{"formula": "monoclinic ordered YGa1.5Al0.5N3", "sg": "Cm", "xc": "r²SCAN", "volume [Å³ per atom]": 13.1}
{"formula": "AgPd6AuSn4", "sg": "P-3m1", "case": "at 1.5 GPa", "xc": "PBE", "volume [Å³ per atom]": 17.6}
{"formula": "CdZnS2", "sg": "P-4m2", "case": "at 3 GPa", "xc": "PBEsol", "volume [Å³ per atom]": 21.0}
{"formula": "tetragonal ordered PtIn1.5Ga0.5", "sg": "P-4m2", "case": "at 3 GPa", "xc": "revPBE", "volume [Å³ per atom]": 21.6}
{"formula": "tetragonal BaHg2As2", "sg": "I4/mmm", "case": "+2.4% uniaxial strain along [110]", "xc": "PBEsol", "volume [Å³ per atom]": 25.7}
{"formula": "LaBi", "sg": "Fm-3m", "xc": "PET-MAD-S 1.6 (machine-learned potential)", "volume [Å³ per atom]": 36.8}
{"formula": "Heusler Cu2NiSn", "xc": "SevenNet-l3i5 (machine-learned potential)", "volume [Å³ per atom]": 13.9, "observed": "volume = 13.26 Å³/atom (diffraction)"}
{"formula": "tetragonal HfSnS4", "sg": "P-4m2", "xc": "MACE-MPA-0 (machine-learned potential)", "volume [Å³ per atom]": 22.1}
{"formula": "In4PN3", "sg": "P-43m", "xc": "PBE", "volume [Å³ per atom]": 18.4}
{"formula": "orthorhombic Pb3SSeTe", "sg": "Imm2", "xc": "PET-OMat-S (machine-learned potential)", "volume [Å³ per atom]": 30.9}
{"formula": "tetragonal ScBa2BiO6", "sg": "P4/mmm", "case": "+4.5% biaxial strain in the (001) plane", "xc": "PBEsol", "volume [Å³ per atom]": 15.9}
{"formula": "monoclinic Sc5AlN6", "sg": "C2/m", "case": "-0.5% uniaxial strain along [100]", "xc": "PBE", "volume [Å³ per atom]": 11.0}